| compound | space group | system | method | remark | result | measured |
|---|---|---|---|---|---|---|
| AuNi3Sn3 | #8 | - | r²SCAN | - | volume 17.2 Å³ per atom | - |
| NbMoTe4 | #164 | - | r²SCAN+rVV10 | - | volume 26.6 Å³ per atom | - |
| B1 aluminium nitride | - | uniaxial strain ∥ [001]: -0.75% | r²SCANh | - | computed smallest direct gap 7.441 eV | AlN (F-43m): smallest direct gap = 5.93 eV (film, spectroscopic ellipsometry) |
| Nb2SSeTe2 | P3m1 | P3m1 order with 31% unlike pairs | r²SCAN+D3(BJ) | - | volume 24.0 Å³ per atom | - |
| Ti2Ni4CdGa | #123 | - | r²SCAN | - | volume 13.2 Å³ per atom | - |
| MgCu4P2 | #166 | uniaxial strain ∥ [11-20]: -1% | PBEsol | - | computed band gap 0.00 eV | - |
| InB5N4P2 | #187 | - | rVV10 | without LO-TO splitting | highest zone-center phonon frequency 1153 cm⁻¹ | - |
| La2Rh4FeSb3 | #115 | - | r²SCAN | - | bulk modulus 123 GPa | - |
| Mg2Al2S2Se3 | #164 | - | r²SCAN | doubtful: it includes the strain energy of another functional's geometry | formation energy -1.33 eV per atom | - |
| Br | Cmce | at 2 GPa | LDA | doubtful | hole mass (harmonic mean over directions) 1.397 m_e | - |
| GaAl3N3As | #156 | - | SCAN+rVV10 | - | computed band gap 0.00 eV | - |
| Ti2Ni4SnGa | #123 | - | LDA | - | formation energy -0.37 eV per atom | - |
| KSrHfNbO6 | #216 | - | HSE06 | - | volume 13.2 Å³ per atom | - |
| PbHg2SeTe2 | #156 | at the lattice parameters of PbCd2SeTe2 | PBEsol | doubtful: the gap is so narrow that the bands may be crossed or inverted | computed band gap 0.06 eV | - |
| BeHg2Zn2Se5 | #160 | - | PBEsol | - | volume 23.7 Å³ per atom | - |
| Cs2MoOCl5 | #107 | - | r²SCAN | - | hole mass (harmonic mean over directions) 2.869 m_e; largest spin moment on one atom 0.874 μB | - |
| Ag2GeSTe2 | Cmc21 | -1.6% uniaxial strain along [100] | PET-OMAD-S+D3(BJ) (machine-learned potential) | - | energy relative to the unstrained cell 0.160 meV/atom; uniaxial stress, positive in tension -0.065 GPa | - |
| Rb2AlF6 | #164 | at p = 15 GPa | PET-MAD-S 1.6 (machine-learned potential) | - | shear modulus (Hill average) 34.19 GPa; Young's modulus (Hill average) 92.50 GPa; elastic constant C11 147.7 GPa; elastic constant C12 81.82 GPa; elastic constant C13 84.59 GPa; elastic constant C33 145.0 GPa | - |
| Nb3MoSe2Te6 | #156 | ε = -1.5% along [1-100], all other strain components zero | LDA | - | density of states within about 0.4 eV of the Fermi level 0.682 states/eV per atom | - |
| FeNb2S6 | Cm | +1.6% uniaxial strain along [010], other dimensions held | DSH | - | computed band gap 1.76 eV | - |
| V5Co | #65 | - | MEAM (force field) | without LO-TO splitting | highest zone-center phonon frequency 267 cm⁻¹ | - |
| MnIn2S2Se2 | C2 | spins parallel | r²SCAN | - | largest spin moment on one atom 4.271 μB | - |
| HfTiW2Si4 | Pmmm | - | AM05 | - | density of states within about 0.2 eV of the Fermi level 0.551 states/eV per atom | - |
| Pd2PTe3 | #164 | - | r²SCAN | - | lowest optical phonon at the zone centre (negative if imaginary) 67.12 cm⁻¹ | - |
| Pb2FeBiO6 | Fm-3m | - | MACE-MPA-0 (machine-learned potential) | without LO-TO splitting | highest zone-center phonon frequency 644 cm⁻¹ | - |
| CoIn3 | #136 | (100)-plane biaxial strain: +0.8% | r²SCAN | - | density of states within about 0.4 eV of the Fermi level 0.424 states/eV per atom; energy relative to the unstrained cell 1.174 meV/atom; mean in-plane stress, positive in tension 1.153 GPa | - |
| C5H6IN3O2 | #19 | - | LDA | - | computed band gap 1.28 eV | optical gap = 2.53 eV (UV-Vis transmission cutoff) |
| ordered Ga0.6Al0.4P0.4Sb0.6 | #119 | at the lattice parameters of Ga3Al2As2Sb3 | HSE06 | - | computed smallest direct gap 0.852 eV | - |
| BeZn4Se3Te2 | #44 | - | PBEsol | - | computed band gap 1.19 eV | - |
| Na4Cd4P2BiSb | #6 | - | PBEsol | - | lattice constant a 8.146 Å; lattice constant b 4.723 Å; lattice constant c 8.175 Å; density 5.233 g/cm³; mean distance to the nearest neighbour 2.787 Å; β of the conventional cell 109.5 ° | - |
| UPdCu4 | #216 | - | MACE-MPA-0 (machine-learned potential) | - | formation energy -0.09 eV per atom | - |
| CaNiSi2 | #194 | uniaxial strain ∥ [0001]: -1% | r²SCAN | - | volume 17.1 Å³ per atom | - |